GaTe, ultrathin sheet, -1.2% in-plane biaxial strain; MACE-MPA-0 (machine-learned potential) (remark: without LO-TO splitting); top zone-centre optical mode: 243 cm^-1
CuBS2 (I-42d), +2.4% biaxial strain in the (001) plane; GW (G0W0@PBEsol); calculated direct band gap: 2.216 eV [experiment: unstrained CuBS2 (I-42d): band gap 3.61 eV (powder, UV-Vis diffuse reflectance)]
calcio-olivine (Ca2SiO4); HSE06@PBE; calculated E_g: 6.0 eV
Cd2MgZnSe4 (P2221, orthorhombic); PBE+D3; V/N: 27 Å³/atom